Computed values

| Crystal | Space group | Case | Functional | Result | measured |
|---|---|---|---|---|---|
| LiIn2Ge | Fm-3m | - | GGA-PBE | DOS near E_F (about ±0.2 eV) 0.530 states/eV per atom; average electron speed at the Fermi level 6.401 10⁵ m/s | - |
| L12 ScAl3 | - | under biaxial strain of +2.4% in the (111) plane | GGA-PBEsol | DOS near E_F (about ±0.2 eV) 0.350 states/eV per atom; average electron speed at the Fermi level 6.658 10⁵ m/s; direction-averaged ω_p 5.657 eV; free-carrier plasma energy in the ab plane 5.648 eV; Drude plasma energy ħω_p along the c axis 5.675 eV; directionally averaged resistivity–mean free path product 12.94 10⁻¹⁶ Ω m² | - |
| CuAu-ordered GaAlN2 | P-4m2 | under biaxial strain of +1.6% in the (001) plane | GGA-PBEsol | c13 146.5 GPa; c33 243.0 GPa; c44 161.9 GPa; strain energy 4.349 meV atom⁻¹; mean in-plane stress σ_∥ (positive = tensile) 3.969 GPa; Voigt-Reuss-Hill Poisson ratio ν_VRH 0.250 | - |
| bcc K | - | under biaxial strain of -0.8% in the (110) plane | GGA-PBE | V/N 63.6 Å³ per atom | unstrained K (Im-3m): volume = 72.23 Å³/atom (78 K, diffraction) |